First-principles data

ordered Zn0.5Cd0.5Te [Pm] by PBEsol -> cell volume per atom 31.0 Å³/atom
thortveitite-type scandium disilicate by PBE -> cell volume per atom 11.8 Å³/atom; vs experiment: volume 11.47 Å³/atom (diffraction)
HfSi4C5 [I-4] by PBEsol -> cell volume per atom 11.3 Å³/atom
MoP2 (molybdenum diphosphide) [C2/m] by PBEsol -> cell volume per atom 14.3 Å³/atom
HfNiAl [P-62m] by PBEsol -> cell volume per atom 15.2 Å³/atom
Cu4OSe [P-43m] by r2SCAN+rVV10 -> cell volume per atom 17.0 Å³/atom
fcc titanium by PET-OMat-S (machine-learned potential) -> cell volume per atom 17.2 Å³/atom; vs experiment: Ti (P63/mmc): volume 17.64 Å³/atom (diffraction)
GeSi5 [C2/m] by GFN1-xTB (tight binding) -> cell volume per atom 22.4 Å³/atom